Calculated properties

crystal & symmetry & system & method & remark & net magnetization [μ_B/atom] & lab value \\
\hline
MoCu$_2$Cl$_6$ & R-3 & ε$_{biax}$ = -1.5% in the (0001) plane & HSE06+D3(BJ) & - & 0.22 & - \\
TaCrSr$_2$O$_6$ & I4/m & - & DFT-PBEsol & not the ground state & 0.30 & - \\
Ga$_2$CoIr$_2$FeHf$_2$ & P-4m2 & - & DFT-r2SCAN & doubtful & 0.07 & - \\
TiAu2 & I4/mmm & +2.4% shear strain between [100] and [001] & DFT-r2SCAN & - & 0.19 & - \\
AlCu$_2$Co$_2$Rh & Imm2 & - & DFT-PBEsol & - & 0.49 & - \\
Sn$_5$Fe & I4/mcm & - & HSE12 & - & 0.48 & - \\
CrCs$_2$ClBr$_5$ & I4mm & AFM stacking of FM (110) layers & MGGAC & - & 0.01 & - \\
MoVS$_2$Te$_2$ & R3m & - & r2SCAN+D3(BJ) & - & 0.16 & - \\
Ni$_8$Pt & I4/mmm & spin-polarized, FM & DFT-HSE06 & - & 0.81 & - \\
Al$_3$Co$_2$Mn & P4/mmm & - & vdW-DF-cx & - & 0.30 & - \\
CuUCsSe$_3$ & Cmcm & - & DFT-r2SCAN & - & 0.33 & - \\
Heusler Co$_2$FeGe & - & ε$_{biax}$ = +2% in the (001) plane & DFT (LDA) & - & 1.26 & unstrained Co2FeGe (Fm-3m): saturation moment per atom 1.525 μB (polycrystal, magnetometry) \\
ZnCuIrCo & F-43m & - & DFT-r2SCAN & - & 0.63 & - \\
MnFe3Te4 & P-42m & - & DFT-HSE06 & - & 0.12 & - \\
Co$_3$CrV$_4$ & P4/mmm & ε$_{biax}$ = -1% in the (001) plane & DFT-PBEsol & - & 0.56 & - \\
RuMnI$_6$ & C2/m & - & r2SCAN+rVV10 & - & 0.81 & - \\
Zr3VCN3 & P4/mmm & - & DFT-r2SCAN & not the ground state & 0.24 & - \\
Pu$_2$SOF$_2$ & P-4m2 & P-4m2 ordering, 67% unlike pairs & DFT-HSE06 & - & 1.67 & - \\
Fe$_2$Pr$_2$O$_3$Se$_2$ & I4/mmm & ε$_{biax}$ = -3% in the (001) plane & HISS & - & 1.33 & - \\
Ti$_2$WCr$_3$C$_6$ & C2/m & [010] axis strained uniaxially by -4.5% & DFT-r2SCAN & - & 0.49 & - \\
La2NiZrO6 & R-3 & on the lattice of La2NiTiO6 & HSEsol & - & 0.20 & - \\
pyrochlore Mo$_2$Y$_2$O$_7$ & - & ε$_{biax}$ = +1% in the (001) plane & DFT-r2SCAN & - & 0.36 & - \\
Th3P4-type U$_3$Sb$_4$ & - & - & MS1 & - & 0.86 & saturation moment per atom 0.669 μB (Th3P4 type) \\
MgCuMo2O8 & P2 & - & DFT-r2SCAN & - & 0.08 & - \\